When monoclinic Al4 Ga1 Sb5 [#8] (under biaxial strain of +1.2% in the (100) plane) is calculated with LDA, the electron band mass is 0.05 m_0.
When monoclinic F6 Li1 Na5 [#12] (uniaxially strained by -0.5% along [100]) is calculated with HSE06@PBE, the calculated minimum direct band gap is 8.493 eV.
When tetragonal O4 Pb1 Si1 [#82] is calculated with GW (G0W0@PBE), the calculated minimum direct band gap is 4.008 eV.
When monoclinic Mo3 Ta1 W2 [#6] (uniaxially strained by +1.5% along [100]) is calculated with PBEsol, the a-axis lattice constant is 2.784 angstrom, the lattice parameter b is 4.442 angstrom, the c is 7.710 angstrom, the density is 14.57 g cm⁻³, the avg. NN distance rNN is 2.701 angstrom and the minimum first-shell coordination distance d_min of Mo is 2.676 angstrom.
When tetragonal Cl1 I2 La2 N1 [#115] is calculated with PBEsol, the electron band mass is 0.68 m_0.
We ran WC on monoclinic C2 N4 Nb5 Ta1 [#12] and found that its density of states within about 0.4 eV of the Fermi energy is 0.361 states/eV per atom.
In experiments on SnO2 (P42/mnm), the volume is 11.97 Å³/atom (diffraction). When monoclinic tin dioxide [#15] is calculated with PBE, the cell volume per atom is 16.9 Å^3/atom.
We ran PBE on CaCu5-type LaCo5 and found that its formation energy from the elements is -0.01 eV atom⁻¹.
When trigonal Al1 Li6 Pb5 [#156] is calculated with LDA, the density of states within about 0.4 eV of the Fermi energy is 0.330 states/eV per atom.
When tetragonal Mg1 Na1 Sb1 [#129] (under biaxial strain of -1.2% in the (001) plane) is calculated with PBE, the E_strained − E_unstrained is 1.762 meV per atom and the mean in-plane normal stress in the tension-positive convention is -0.757 GPa.
We ran RPBE on orthorhombic C6 Mo1 Ta5 [#65] (remark: doubtful: it includes the strain energy of another functional's geometry) and found that its formation energy from the elements is -0.53 eV atom⁻¹.
We ran LDA on Cd2SnGeO6 [R3] (at 16 GPa) and found that its cell volume per atom is 10.2 Å^3/atom.